Computed values

We ran PBEsol+DMFT on a (100)-oriented film of FeGe₂ (about 9 Å thick) and found that its largest long-lived d-shell local moment in the paramagnetic state is 0.892 μ_B, its largest equal-time local magnetic moment of any d shell is 1.900 μ_B and its quasiparticle mass enhancement is 2.053.

When a neutral V_Al center in Ti₂Ru₂NiAl in P3m1 (36-atom cell, from the pure elements) is calculated with r²SCAN+rVV10, the ΔE_f is 3.33 eV.

When a Cr_Al center (6-fold site) in sillimanite (Al₂SiO₅) (1 in 8) is calculated with B3PW91, the calculated widest gap in the density of states around E_F is 5.227 eV, the calculated energy gap between occupied and unoccupied states is 5.227 eV, the total spin moment m_s of the cell is 3 μ_B and the largest on-site spin moment is 2.848 μ_B. Measurements on undoped Al2SiO5 (Pnma) find a band gap of 9.1 eV (single crystal, XPS valence edge plus core-level electron energy loss onset).

We ran DFT (PBEsol) on a neutral V_In center in Pd₅In in R32 (24-atom cell) and found that its DOS near E_F (about ±0.4 eV) is 1.366 states/eV per atom.

When the (100) surface of Mn2Pd3Au6 in C2/m (8.6 Å film) is calculated with optB86b-vdW, the net magnetic moment μ is 0.82 μ_B/atom.

When Al substituting for Zn in Y2CuZnAs2O2 in P-4m2 (1 in 4) is calculated with DFT (PBEsol), the energy of substitution is -0.75 eV.

When Se substituting for Ga in wolframite-type GaTaO4 in P2/c (1 in 4) is calculated with HSE06 hybrid DFT (remark: doubtful: differences from other cells or methods may come from unequal k-meshes, smearings or other settings), the largest on-site spin moment is 0.275 μ_B.

We ran r2SCAN meta-GGA on a neutral N vacancy (site 2 of 4) in Ti4NbCN4 in R3m (40-atom cell, from the pure elements) and found that its ΔE_f is 2.89 eV.

When Pb substituting for Ge in Cd2GeAs4 in Pnma (1 in 4) is calculated with r²SCAN+rVV10, the energy of substitution is 0.66 eV.

We ran DFT (PBEsol) on a Sc₃Pd₂Al₃Si(101̄0) slab in P6̄2m (6.1 Å film) (remark: doubtful) and found that its DOS near E_F (about ±0.2 eV) is 0.800 states/eV per atom.

We ran DFT (PBEsol) on a Mg₂HgS₃(0 1 0) slab in Fdd2 (18.2 Å film) and found that its E_vac − E_CBM is 4.37 eV.

We ran HSE06 hybrid DFT on a Mn_Co center in L12 CoPt₃ (1 in 8) and found that its DOS near E_F (about ±0.4 eV) is 0.553 states/eV per atom, its spin polarization near E_F is -2.66 %, its total spin moment m_s of the cell is 27.01 μ_B and its largest on-site spin moment is 4.318 μ_B.

We ran MACE-MPA-0 (machine-learned potential) on Pb₂Ta₁₅O₃₂ in R3̄ (remark: doubtful: the cell is unstable against strain in DFT) and found that its modulus of rigidity (Hill average) is 24.74 GPa, its VRH Young's modulus is 69.45 GPa, its elastic stiffness c11 is 203.6 GPa, its elastic stiffness c12 is 65.11 GPa, its elastic stiffness c13 is 88.52 GPa and its elastic stiffness c33 is 189.0 GPa.

When an As_Sc center in wolframite-type ScNbO₄ in P2/c (1 in 4) is calculated with r²SCAN+D3(BJ), the energy of substitution is 7.91 eV.

When a neutral V_W center (5-fold site) in Ta₂W₂S₇Te in P1 (24-atom cell, from the pure elements) is calculated with r2SCAN meta-GGA (remark: doubtful: it includes the strain energy of another functional's geometry), the ΔE_f is 3.44 eV.

We ran optPBE-vdW on Ca substituting for Cu in PtCu3 in Pm-3m (1 in 24) and found that its DOS near E_F (about ±0.4 eV) is 0.366 states/eV per atom.